Computed values

- Co3Si (space group P63/mmc), Mo substituting for Si, 1 in 6: r2SCAN+rVV10 (remark: doubtful: a missing or small moment may come from starting with too little spin, or none) density of states within about 0.4 eV of the Fermi energy 1.053 states/eV per atom
- Hg2NbF6 (space group P-31m), (10-10) surface, 4.3 Å film: PBEsol density of states within about 0.2 eV of the Fermi energy 0.552 states/eV per atom
- chalcopyrite CdGeAs2 (space group I-42d, #122), Sb substituting for Ge, site fraction 1/10: HSE06 calculated largest spacing between adjacent energy levels near the Fermi level 0.331 eV, calculated energy of the lowest unoccupied state relative to the highest occupied state 0.000 eV [lab value: undoped CdGeAs2 (I-42d): band gap = 0.57 eV]
- tetragonal TaCu2Al (space group P4mm, #99), neutral Al-on-Ta antisite, relative to the pure elements, supercell of 32 atoms: PET-MAD-S 1.6 (machine-learned potential) energy of formation -0.07 eV